formula & space group & case & lab value & method & remark & V/N [A^3/atom] \\
\hline
Ga5H9 & I4mm & at 0.5 GPa & - & HSE06+D3 & - & 16.0 \\
Al2B2NP3 & P3m1 & -0.5% [11-20] uniaxial strain & - & PBEsol & - & 13.3 \\
Rb2SiH6 & Fm-3m & -2% biaxial strain in the (111) plane & - & PET-OMAD-S (machine-learned potential) & - & 13.9 \\
Al2Ca2Se5 & P-3m1 & - & - & rev-vdW-DF2 & - & 26.0 \\
AsGa3In2P4 & R3m & - & - & PET-OMAD-S (machine-learned potential) & - & 22.7 \\
Ca2O4Pt & Cmmm & - & - & BEEF-vdW & - & 15.0 \\
Ba2BiO9Pb2Sc & Cmmm & - & - & SevenNet-0+D3(BJ) (machine-learned potential) & - & 15.2 \\
Nb3SnGe5 & C2 & - & - & PBEsol & - & 16.6 \\
TiCu3Al8 & C222 & at 3 GPa & - & EAM (force field) & doubtful: it relaxed to a cell whose proportions differ from the given one's by over 8% & 16.2 \\
C6Ta3Ti2W & P-3m1 & - & - & MACE-MPA-0 (machine-learned potential) & - & 10.7 \\
As2F2O6Zr & P-3m1 & - & - & vdW-DF3-opt2 & - & 15.0 \\
IrGe & P63mc & - & IrGe (Pnma): volume 15.37 Å³/atom (diffraction) & r²SCAN & - & 20.7 \\